DFT results

## BiRuO₃ [No. 161], -4.5% uniaxial strain along [0001], other dimensions held
MACE-MPA-0 (machine-learned potential) results
strain energy per atom: 9.681 meV/atom
applied uniaxial stress (σ > 0 for tension): -5.455 GPa

## periclase (magnesium oxide)
r²SCAN results
mean atomic volume: 9.2 Å³ per atom
experiment: volume 9.31 Å³/atom (296 K, diffraction)

## Ge₂Y₂Te₅ [No. 164]
PET-OMat-S (machine-learned potential) results
bulk modulus B0: 37 GPa

## NbMoSe₄ [No. 187], +1.5% biaxial strain in the (0001) plane
rev-vdW-DF2 results
mean density of states in a window of roughly ±0.2 eV centred on EF: 0.488 states/eV per atom
strain energy per atom: 5.302 meV/atom
mean in-plane stress σ∥ (positive = tensile): 2.814 GPa

## chromium disilicide [No. 225]
PBE results
mean atomic volume: 15.2 Å³ per atom
experiment: CrSi2 (P6422): volume 12.02 Å³/atom (diffraction)

## Mo₃AlC₂ MAX phase, -1.2% biaxial strain in the (0001) plane
r²SCAN results
mean atomic volume: 12.3 Å³ per atom

## rock-salt TiN [Fm-3m], +0.75% uniaxial strain along [111]
rev-vdW-DF2 results
mean atomic volume: 9.5 Å³ per atom
experiment: unstrained TiN (Fm-3m): volume 9.51 Å³/atom (diffraction)

## MnCdC₂O₆ [No. 148]
HSE03 results
theoretical band gap: 3.97 eV

## CdZnGeO4 [Imma]
PBE results
average electron effective mass: 0.21 mₑ

## AgYOS [No. 25]
PBEsol results
bulk modulus B0: 77 GPa

## PbMgSSe [No. 156], on the lattice of PbCdSSe
PBE results
theoretical band gap: 1.16 eV

## NiFe [Pm-3m]
PBE results
mean density of states in a window of roughly ±0.2 eV centred on EF: 1.613 states/eV per atom
average electron speed at the Fermi level: 2.660 10⁵ m/s
spin polarisation of the electronic states near the Fermi level: -79.65 %
largest local magnetic moment (spin contribution): 2.838 Bohr magnetons
experiment: NiFe (alloy, Fm-3m): ordered moment 2.6 μB (for Fe, neutron diffuse scattering)

## In3PAs2 [I-4m2]
GFN1-xTB (tight binding) results
mean atomic volume: 27.5 Å³ per atom

## Fe₆Ga₂C [No. 123]
PET-OMat-S (machine-learned potential) results
mean atomic volume: 11.3 Å³ per atom

## Ti3Ta2Nb3C4 [P3m1]
AM05 results
theoretical band gap: 0.00 eV

## Zr₂Co₂PSb [No. 160], at 4.5 GPa
PBE results
mean atomic volume: 16.7 Å³ per atom